Crystal & Space group & System & Functional & Remark & Total magnetic moment per atom [μB/atom] & observed \\
\hline
BiCrI6 & C2 & - & DFT-HSE06 & - & 0.38 & - \\
AuNi9Sn2 & P4/mmm, #123 & - & DFT-PBEsol & - & 0.13 & - \\
BaF6InV & P3m1, #156 & up-up-down spin configuration & DFT-PBEsol & - & 0.07 & - \\
Pt3S4Se6V2 & P3m1, #156 & -0.75% (0001) biaxial strain & HSE06+D3(BJ) & - & 0.14 & - \\
C6H23N3NiO7S & P-1, #2 & - & rVV10+U & - & 0.05 & - \\
AlCoU & P-62m, #189 & +2.25% biaxial (0001) strain at constant perpendicular cell length & DFT-r2SCAN & doubtful: a reported test of magnetic order or of stability may not show what is said of it & 0.54 & - \\
Hf2CrMn3 & R-3m & +2.4% biaxial strain in the (10-10) plane & OFR2 & doubtful & 0.41 & - \\
Br3CoK & P63/mmc, #194 & AFM stacking of FM (0001) layers & DFT-r2SCAN & - & 0.00 & - \\
CHo2N2O2 & P-3m1, #164 & pressure: 10 GPa & DFT-PBEsol & - & 1.14 & - \\
ordered VS0.5Se1.5 & Pmm2, #25 & - & DFT (LDA) & - & 0.26 & - \\
Cu3V & P63/mmc, #194 & - & LDA (VWN) & not the ground state & 0.39 & - \\
La2Mn4Sn4Y & Immm, #71 & pressure: 2 GPa & DFT-HSE06 & not the ground state & 1.56 & - \\
Br6CdCrK & P312, #149 & +0.5% (0001) biaxial strain & DFT-PBEsol & - & 0.33 & - \\
Ag2CuFeO4 & P2/m, #10 & strained +4.5% in shear between [010] and [001] & DFT-PBEsol & - & 0.14 & - \\
bcc Fe & Im-3m & -0.8% uniaxial strain along [111] & WC & - & 2.06 & unstrained Fe (Im-3m): saturation moment per atom = 2.22 μB (magnetization) \\
CaMnSb2 & P4/nmm, #129 & +3% (001) biaxial strain & AM05+U+SOC & - & 0.00 & - \\
FeB2 (iron diboride) & P6/mmm, #191 & lattice parameters set to AlB2 values & DFT-PBEsol & - & 0.91 & - \\
F6MnNaV & P312, #149 & - & DFT-r2SCAN & - & 0.78 & - \\
I4MgV & C2/m, #12 & moments aligned in the same direction & HSE06+D3(BJ) & - & 0.50 & - \\
Ni7Si & Fm-3m & - & DFT-PBEsol & - & 0.31 & - \\
As2Mg6Mn & P-62m, #189 & - & HSE12s & - & 0.48 & - \\
Ni8Ga & I4/mmm & - & HSEsol & - & 0.61 & - \\
AuCuFe2O4 & P-6m2 & -2.4% biaxial strain in the (0001) plane & LAK & - & 1.25 & - \\
Fe2KSe2 & I4/mmm, #139 & - & DFT-PBEsol & - & 1.16 & - \\
F6NiRh & P-31c, #163 & - & DFT-HSE06 & - & 0.38 & - \\
CmS2 & P21/m, #11 & - & DFT-r2SCAN & - & 0.00 & - \\
Co2Pt3 & Cmmm, #65 & - & DFT (LDA) & - & 0.98 & - \\
CrF4Li2 & C2/m, #12 & - & DFT-r2SCAN & - & 0.00 & - \\
HfVZr3S10 & P3m1 & - & HSE06+D3(BJ) & - & 0.07 & - \\
Ir6MnMo & P-6m2, #187 & - & r2SCAN+rVV10 & not the ground state & 0.36 & - \\
La2NiO12Sr2W2 & R-3m, #166 & pressure: 10 GPa & DFT-PBEsol & - & 0.11 & La2NiO12Sr2W2 (R-3) at ambient pressure: saturation moment per atom = 0.1016 μB (powder, 2 K, SQUID saturation magnetization) \\
Fe8MnNiPd2 & Pmm2, #25 & +2.4% uniaxial deformation along [001] & HISS & - & 2.46 & - \\